DFT results

When Hf8C4N3 (space group C2/m) is calculated with DFT-r2SCAN, the density is 13.05 g/cm³, the energy above competing phases is 0 meV/atom, the cohesive energy is 7.80 eV/atom and the states at Fermi level is 0.21 per eV per atom.
We ran DFT-HSE06 on thorium mononitride (space group P4/nmm) and found that its computed band gap is 0.00 eV.
When the (110) facet of tetragonal triiron boride (space group I-4) is calculated with RPBE, the adsorption energy of H by RPBE is 0.02 eV, the adsorption energy of S by RPBE is -1.50 eV and the adsorption energy of H less that of S by RPBE is 1.53 eV.
When CaB2C6 (space group Amm2) is calculated with DFT-r2SCAN, the volume is 11.4 Å³/atom.
We ran r2SCAN+rVV10 on Sb4Te5S (space group Cm) and found that its density is 6.09 g/cm³, its energy above competing phases is 25 meV/atom and its cohesive energy is 2.81 eV/atom.
When Ca5Ru19P12 (space group P-62m) is calculated with DFT-r2SCAN, the formation energy is -0.78 eV/atom.
We ran r2SCAN+rVV10 on Ca2HfO4 (space group Pbam) and found that its density-of-states mass of the electrons is 0.74 mₑ, its density-of-states mass of the holes is 3.42 mₑ, its electrons' least distance to the next band, among the states near their edge is 0.34 eV, its electron mass in the lightest direction is 0.46 mₑ, its electron mass in the heaviest direction is 1.19 mₑ and its distance from the electrons' edge to the other spin's is 0.00 eV.
When Tm2TiO5 (space group Pnma) is calculated with the Hubbard-I limit (on PBEsol, with multiplets scaled to measurement), the f ion's valence in the Hubbard-I limit is 3 and the energy to bring an electron from the filled bands into the f shell, in the Hubbard-I limit is 5.5 eV.
When Ho2HgO4 (space group C2/m) is calculated with DFT-r2SCAN (remark: 4f moments left out), the magnetic moment is 0.00 μB/atom.
We ran HSE06, as a correction to r2SCAN+rVV10 on the (010) facet of PtGeS (space group Pca2_1) and found that its ionisation energy by HSE06 is 6.26 eV and its electron affinity by HSE06 at the most stable face is 4.83 eV.
We ran DFT-r2SCAN on Mn5Ga (space group C2/m) and found that its shear modulus is 46 GPa and its Young's modulus is 116 GPa.
We ran DFT-r2SCAN on τ-Nb2Ni21B6 (spin-restricted) and found that its volume is 9.8 Å³/atom.